First-principles data

trigonal NbMo2F9 (P-3m1) by r2SCAN+U → maximum local moment m_max 1.73 Bohr magnetons, Js 0.00 T, energy of the lowest non-ferromagnetic order relative to the ferromagnetic state -87 meV per magnetic atom
rhombohedral ZrNi3 (R-3m) by PBE → formation enthalpy -0.5 eV/atom
hexagonal NbAu2 (P6/mmm) by PBE → total magnetic moment per atom 0.0 μB per atom
rhombohedral LiTl3F6 (R-3m) by r2SCAN → mass per unit volume 7.62 g/cm^3, signed distance to the hull of all other phases (positive above) 25 meV per atom, cohesive energy of the solid 3.53 eV/atom
beta-MnO2 (P42/mnm) by PBE → maximum local moment m_max 2.22 Bohr magnetons, Js 0.00 T, energy of the lowest non-ferromagnetic order relative to the ferromagnetic state -112.2 meV per magnetic atom [experiment: ordered moment = 2.34 μB (rutile, for Mn, neutron scattering)]
orthorhombic BaNdB8 (Cmmm) by PBE → mass per unit volume 5.28 g/cm^3, signed distance to the hull of all other phases (positive above) 154 meV per atom, DOS at EF 0.18 per eV per atom
hexagonal LuBeSi (P6_3/mmc) by r2SCAN → B0 103 GPa
rhombohedral Th3SbN3F3 (R3m) by r2SCAN+rVV10 → mass per unit volume 8.35 g/cm^3, cohesive energy of the solid 6.70 eV/atom
cubic LiCu3O4 (Pm-3n), compare: mixture by PBE against the same mixture → E(compound) − E(competing-phase mixture) in DFT-PBE 23 meV per atom
monoclinic Li13Pd3 (C2/m) by r2SCAN → cell volume per atom 16 Å³ per atom
monoclinic LiPrZnSb2 (P2_1/m) by r2SCAN+rVV10 → mass per unit volume 5.83 g/cm^3, signed distance to the hull of all other phases (positive above) 37 meV per atom, DOS at EF 0.03 per eV per atom
monoclinic TaReTe4 (Pc) by r2SCAN+rVV10 → mass per unit volume 9.24 g/cm^3, cohesive energy of the solid 4.65 eV/atom
tetragonal LaRu2AsP (P4/nmm) by PBEsol → formation enthalpy -0.9 eV/atom
tetragonal NiMoO4 (I4_1md) by r2SCAN+U → cell volume per atom 11 Å³ per atom
monoclinic MgBe3SiC3 (P2_1/m) by a fit to the RPA's screening (on r2SCAN's bands) → screening parameter μ 1.42 Å⁻¹
orthorhombic LaEr3CO4 (Cmc2_1) by PBE → formation enthalpy -2.7 eV/atom